Simulation summary

Formula, Space group, Case, Theory, Cell volume per atom [Å3/atom], measured
zinc blende boron monophosphide, -, ε_biax = +2.4% in the (001) plane, GFN1-xTB (tight binding), 12.4, unstrained BP (F-43m): volume = 11.77 Å³/atom (diffraction)
In₄PAsSb₂, No. 156, -, DFT-PBE, 32.4, -